Computed values

## PuAg<sub>3</sub>Cl<sub>6</sub> [R-3]
r2SCAN+U results
average Bader volume of Ag: 19.9 Å^3
average Bader volume of Pu: 20.6 Å^3
average Bader volume of Cl: 29.7 Å^3

## Au<sub>2</sub>PdMg<sub>8</sub> [C2/m]
r²SCAN results
interband imaginary permittivity ε″ at 3 eV: 6.7
interband imaginary permittivity ε″ at 5 eV: 2.2

## Zr4GaC2Sb [P-6m2]
r²SCAN results
EFG V<sub>zz</sub> (Ga): -17.4 ×10²¹ V/m²
quadrupole asymmetry parameter for gallium: 0.00
magnitude of C<sub>Q</sub>(Ga): 71.9 MHz
Ga NQR frequency ν<sub>NQR</sub> (highest line): 35.9 MHz
EFG V<sub>zz</sub> (C): 0.13 ×10²¹ V/m²
quadrupole asymmetry parameter for carbon: 0.00

## Rh<sub>3</sub>EuGe<sub>7</sub> [R-3c]
r²SCAN results
net spin moment: 0.00 μB/atom

## gadolinium scandate [R-3]
r2SCAN shifted to the HSE06 gap results
refractive index perpendicular to the c axis at 589 nm: 2.05
refractive index n in the crystallographic c direction at λ = 589 nm: 1.99
experimental value: GdScO3 (Pnma): refractive index 2.17 (film, ellipsometry at 400 nm)

## TlMgTiBr6 [Cc]
r2SCAN+U+rVV10 results
energy above hull (E<sub>hull</sub>): 35 meV per atom
mass density: 4.42 g/cm3
formation enthalpy with spin-orbit coupling: -1.370 eV atom⁻¹

## Zn<sub>4</sub>Au<sub>2</sub>Cu<sub>3</sub> [C2/m]
r²SCAN results
stiffness coefficient c<sub>44</sub>: 60.1 GPa
stiffness coefficient c<sub>55</sub>: 31.6 GPa
stiffness coefficient c<sub>66</sub>: 59.4 GPa
stiffness coefficient c<sub>15</sub>: 22.2 GPa
stiffness coefficient c<sub>25</sub>: -3.6 GPa
stiffness coefficient c<sub>35</sub>: -17.8 GPa

## Ge<sub>3</sub>AsP<sub>2</sub> [C2/m]
r2SCAN+rVV10 results
stiffness coefficient c<sub>44</sub>: 26.2 GPa
stiffness coefficient c<sub>55</sub>: 25.2 GPa
stiffness coefficient c<sub>66</sub>: 36.8 GPa
stiffness coefficient c<sub>15</sub>: 18.5 GPa
stiffness coefficient c<sub>25</sub>: 9.9 GPa
stiffness coefficient c<sub>35</sub>: 22.2 GPa

## dinickel germanide [P6<sub>3</sub>/mmc]
r²SCAN results
Fermi-level DOS projected onto Ni 3d orbitals (per eV per Ni atom): 0.68
Fermi-level DOS projected onto Ge 4s orbitals (per eV per Ge atom): 0.038
Fermi-level DOS projected onto Ge 4p orbitals (per eV per Ge atom): 0.31

## TcK<sub>2</sub>Br<sub>5</sub>Cl [I4mm]
r2SCAN+rVV10 results
NN Tc–Cl separation: 2.36 angstrom
NN Tc–Br separation: 2.50 angstrom
NN K–Br separation: 3.60 angstrom

## EuCa<sub>2</sub>AsCl<sub>3</sub> [P4/mmm]
r2SCAN+rVV10 results
NN Ca–As separation: 2.88 angstrom
NN Ca–Cl separation: 2.88 angstrom
NN Eu–Cl separation: 2.88 angstrom

## WTaAgO<sub>6</sub> [R3]
r²SCAN results
4d orbital population per Ag atom (occupied states): 9.9
centre of gravity of the occupied Ag 4d states with respect to the top of the valence band: -1.19 eV
5d orbital population per Ta atom (occupied states): 2.3
centre of gravity of the occupied Ta 5d states with respect to the top of the valence band: -4.37 eV
5d orbital population per W atom (occupied states): 3.0
centre of gravity of the occupied W 5d states with respect to the top of the valence band: -5.04 eV

## RhCdHoO<sub>4</sub> [Imma]
r2SCAN shifted to the HSE06 gap results
RI at 589 nm (along a): 2.37
real part of the refractive index for E ∥ b at 589 nm: 2.31
refractive index n in the crystallographic c direction at λ = 589 nm: 2.25

## ZnCo<sub>2</sub>Y<sub>2</sub> [Immm]
r²SCAN results
reflectivity (450 nm): 54 %
reflectivity (550 nm): 51 %
reflectivity (633 nm): 54 %
reflectivity (650 nm): 54 %

## C<sub>6</sub>H<sub>8</sub>FeKN<sub>3</sub>O<sub>10</sub> [P2/c]
r2SCAN+U+rVV10 results
net spin moment: 0.00 μB/atom

## Zr6GaBi [Pm-3]
r²SCAN results
ħω_p (intraband, unscreened): 3.47 eV
first (lowest) plasmon energy: 16.38 eV
plasmonic FOM (−Re ε/Im ε) at 633 nm: 0.13
total solar absorptance of an opaque surface: 38 %
visible light transmittance of a 10 nm film: 23 %
avg. Im ε<sub>inter</sub> for λ from 800 to 2500 nm: 47

## MnTmCsCl<sub>6</sub> [P312]
r2SCAN+U+rVV10 results
effective mass of electrons in the (001) plane: 4.4 m_e
electron mass parallel to the c-axis: 22 m_e

## UAgKCl<sub>6</sub> [P-31c]
r2SCAN+U results
EFG V<sub>zz</sub> (K): -0.51 ×10²¹ V/m²
quadrupole asymmetry parameter for potassium: 0.00
magnitude of C<sub>Q</sub>(K): 0.747 MHz
K NQR frequency ν<sub>NQR</sub> (highest line): 0.373 MHz
EFG V<sub>zz</sub> (Ag): 0.66 ×10²¹ V/m²
quadrupole asymmetry parameter for silver: 0.00

## Zn<sub>5</sub>Pd<sub>6</sub>Si [Immm]
r²SCAN results
bulk resistivity times mean free path along the axis where the product is largest: 15.5 ×10⁻¹⁶ Ω m²

## SnZn<sub>4</sub>La<sub>2</sub>Ge<sub>3</sub> [P-4m2]
r²SCAN results
absorption cross section per unit volume of a small sphere in water from 400 to 700 nm: 12 μm²/μm³
absorption cross section per unit volume of a small sphere in water from 700 to 1350 nm: 4.0 μm²/μm³

## BeTlKCl<sub>4</sub> [P2<sub>1</sub>/m]
r2SCAN+rVV10 results
NN Be–Cl separation: 2.01 angstrom
NN K–Cl separation: 3.05 angstrom
NN Tl–Cl separation: 3.22 angstrom

## CoZrSi<sub>2</sub> [Immm]
r²SCAN results
interband imaginary permittivity ε″ at 3 eV: 19
interband imaginary permittivity ε″ at 5 eV: 13

## GdY2Cu3In3 [Amm2], 155Gd Mössbauer spectrum
r²SCAN results
isomer shift δ at the Gd site referred to a source embedded in SmPd<sub>3</sub>: 0.38 mm/s
quadrupole coupling eQV_zz at the Gd site: -2.09 mm/s
EFG V<sub>zz</sub> (Gd): -4.74 ×10²¹ V/m²
quadrupole asymmetry parameter for gadolinium: 0.82

## TaTiFeO<sub>6</sub> [P4<sub>2</sub>nm]
r2SCAN+U results
net spin moment: 0.00 μB/atom

## Ga<sub>4</sub>IrLa [Cmcm]
r²SCAN results
computed energy gap: 0.00 eV

## La2YAs2 [P4/mbm]
r2SCAN+rVV10 results
ΔE<sub>f</sub>: -1.44 eV atom⁻¹

## PdNi<sub>4</sub>La [Cmmm]
r²SCAN results
m(La): -0.08 Bohr magnetons
m(Pd): 0.11 Bohr magnetons

## ZnLa<sub>3</sub>N [R-3c]
r2SCAN+rVV10 results
ΔE<sub>f</sub>: -0.82 eV atom⁻¹

## IrMgLaO<sub>6</sub> [P312]
r²SCAN results
interband imaginary permittivity ε″ at 0.5 eV: 9.1
interband imaginary permittivity ε″ at 0.75 eV: 0.80
interband imaginary permittivity ε″ at 1 eV: 0.13
interband imaginary permittivity ε″ at 1.25 eV: 1.4
interband imaginary permittivity ε″ at 1.5 eV: 4.6
interband imaginary permittivity ε″ at 2 eV: 7.3

## U<sub>2</sub>AgNa<sub>2</sub>Se<sub>6</sub> [C2/m]
HSE06 results
computed energy gap: 0.52 eV

## Au<sub>2</sub>LaBaSb<sub>2</sub> [P6<sub>3</sub>/mmc]
r2SCAN+rVV10 results
mean atoms-in-molecules (AIM) charge on Ba: 1.32 e
mean atoms-in-molecules (AIM) charge on La: 1.67 e
mean atoms-in-molecules (AIM) charge on Au: -0.96 e
mean atoms-in-molecules (AIM) charge on Sb: -0.54 e

## SnGaZn [I4mm]
r²SCAN results
NN Zn–Ga separation: 2.77 angstrom
NN Zn–Sn separation: 3.09 angstrom